Computed values

When Ta₄MoC₄ (I4/m) is calculated with HSE06, the B_0 is 306 GPa.
When FeRh₂In (P4/mmm) (at 9 GPa) is calculated with SCAN, the N(E) within ~0.2 eV of E_F is 0.570 states/eV per atom, the avg. Fermi velocity v_F is 3.361 10⁵ m/s, the spin polarization ratio near the Fermi energy is -44.46 % and the largest single-site spin moment (m_max) is 3.359 μ_B.
When TaRuP (F-43m) is calculated with r²SCAN, the density ρ is 10.55 g cm⁻³, the mean NN distance is 2.520 Å, the lattice constant a is 5.820 Å and the average P-site bond length (4 nearest neighbors) is 2.520 Å.
We ran PBEsol0 on Zr₂PbGeS₆Se₂ (Cm) and found that its computed electronic band gap is 1.64 eV.
We ran PBEsol on Sr₃CaH₈ (I4/mmm) and found that its arithmetic mean of the Voigt and Reuss shear moduli is 26.74 GPa, its polycrystalline Young's modulus (Hill) is 65.48 GPa, its c11 is 76.93 GPa, its c12 is 21.18 GPa and its c13 is 21.00 GPa.
When ZrAl (P4/mmm) is calculated with PBEsol, the volume is 18.8 Å³/atom.
When CaCuIn₂ (Cmcm) (at 1 GPa) is calculated with HSE06, the volume is 22.2 Å³/atom. Experiment gives CaCuIn2 (Cmcm) at ambient pressure a volume of 22.09 Å³/atom (diffraction).
We ran MS1 on LaPdIn₂ (Fm-3m) and found that its formation energy per atom is -0.51 eV/atom.
When Ir₂PtNi (I-4m2) (-0.75% biaxial strain in the (001) plane) is calculated with vdW-DF-cx, the N(E) within ~0.2 eV of E_F is 1.157 states/eV per atom, the avg. Fermi velocity v_F is 3.470 10⁵ m/s, the strain energy is 2.179 meV atom⁻¹ and the ⟨σ_∥⟩ (tension positive) is -3.853 GPa.
When Ba2Zn4Bi3P (C222) (-1.5% biaxial strain in the (001) plane) is calculated with SOGGA (remark: doubtful), the N(E) within ~0.2 eV of E_F is 0.243 states/eV per atom and the strain energy is 4.461 meV atom⁻¹.
When Zr2S2SeTe (P3m1) is calculated with HSE06+D3(BJ), the volume is 23.6 Å³/atom.
When GeSi₂ (P-3m1) (+3% biaxial strain in the (0001) plane, other dimensions held) is calculated with evGW0@r2SCAN, the computed minimum direct energy gap is 1.335 eV.
We ran SG4 on Bi2Se2Te (I4/mmm) and found that its min. optical phonon freq. at Γ (imag. as negative) is -56.18 1/cm.
When B₂CTe (I-42d) is calculated with SevenNet-l3i5 (machine-learned potential) (remark: doubtful: it relaxed to a cell whose proportions differ from the given one's by over 8%), the arithmetic mean of the Voigt and Reuss shear moduli is 75.76 GPa, the polycrystalline Young's modulus (Hill) is 203.0 GPa, the c11 is 334.3 GPa, the c12 is 141.5 GPa, the c13 is 178.4 GPa and the c33 is 247.3 GPa.
We ran MACE-MPA-0 (machine-learned potential) on Nd2PSb (P4/mmm) (remark: not the ground state) and found that its c44 is 32.35 GPa, its ν_VRH is 0.215, its polycrystalline longitudinal sound velocity is 4.393 km/s, its shear sound speed (polycrystalline) is 2.648 km/s and its Debye temperature Θ_D from the average sound velocity is 282.8 K.
We ran optPBE-vdW on ZnPb3Te4 (R3m) and found that its directionally averaged hole effective mass (harmonic mean) is 0.456 m_0.
When CaMoO₄ (P4/nbm) is calculated with PBEsol, the volume is 12.6 Å³/atom. In the lab, CaMoO4 (I41/a) shows a volume of 12.99 Å³/atom (298 K, diffraction).
When Zn2Y2Cu2As3P (Cm) is calculated with HSE06, the computed minimum direct energy gap is 0.535 eV.
When BaRuAs (P4/nmm) (+2% biaxial strain in the (001) plane) is calculated with PBEsol (remark: without LO-TO splitting), the highest Γ-point phonon frequency is 257 1/cm.
When ZnSiN₂ (I-42d) (+2% biaxial strain in the (110) plane, other dimensions held) is calculated with GAM, the mean electronic dielectric constant ε_∞ is 4.941 and the polarization-averaged long-wavelength refractive index is 2.223. Experimentally, ZnSiN2 (Pna21) has a refractive index of 2.179 (film, at 676.4 nm, in the basal plane, TE min guided mode, assumed to be n_x).
When TlCdRhCl₆ (P312) is calculated with PBEsol, the electron effective mass m* is 1.08 m_0.
When NiP₂ (Pnnm) is calculated with PBEsol, the formation energy per atom is -0.48 eV/atom. Measurements on NiP2 (C2/c) find a formation enthalpy of -129.3 kJ/mol (298 K, relative to white phosphorus).
When RuCu (P4mm) is calculated with PBEsol, the c33 is 251.0 GPa, the c44 is 142.4 GPa, the directionally averaged bare plasma frequency is 5.442 eV, the intraband plasma energy for polarisation parallel to the basal plane is 6.298 eV, the Drude plasma energy ħω_p along the c axis is 3.087 eV and the directionally averaged resistivity–mean free path product is 6.839 10⁻¹⁶ Ω m².
We ran PET-MAD-S 1.6 (machine-learned potential) on Au2InBi2Sb (P-4m2) and found that its maximum zone-centre phonon frequency ω_max of the modelled cell is 113.2 1/cm.
We ran r²SCAN on DyIrSi₃ (I4mm) (-2% uniaxial strain along [100]) (remark: doubtful: the cells may be in different spin or electronic states, so their differences needn't come from the stated change) and found that its net spin moment is 0.93 Bohr magnetons per atom.
When Ti₂Rh₂Co₃Ni (Fmmm) (+2.4% uniaxial strain along [001], other dimensions held) is calculated with r²SCAN, the min. optical phonon freq. at Γ (imag. as negative) is 99.47 1/cm.
We ran HSE06 on SrMg₄Sc (F-43m) (+2.4% uniaxial strain along [110]) and found that its volume is 27.4 Å³/atom.
When LiLaS₂ (P-3m1) (on the lattice of LiYS2) is calculated with SCAN0, the computed electronic band gap is 3.43 eV.
When CdZn₃SeTeS₂ (Pmm2) is calculated with PET-OMat-S (machine-learned potential) (remark: without LO-TO splitting), the highest Γ-point phonon frequency is 289 1/cm.
When rock-salt MgSe (Fm-3m) is calculated with WC (remark: doubtful: it includes the strain energy of another functional's geometry), the formation energy per atom is -1.28 eV/atom. Experiment gives it a formation enthalpy of -272 kJ/mol, or -1.41 eV/atom (NaCl type (B1), 298 K).
When AlAsSiSe (P3m1) is calculated with MACE-MPA-0+D3(BJ) (machine-learned potential), the arithmetic mean of the Voigt and Reuss shear moduli is 20.83 GPa, the polycrystalline Young's modulus (Hill) is 52.17 GPa, the c11 is 117.2 GPa, the c12 is 37.07 GPa, the c13 is 10.86 GPa and the c33 is 32.97 GPa.
When SnGe₂Si₅ (Pmm2) is calculated with r2SCAN0+SOC, the computed minimum direct energy gap is 1.609 eV.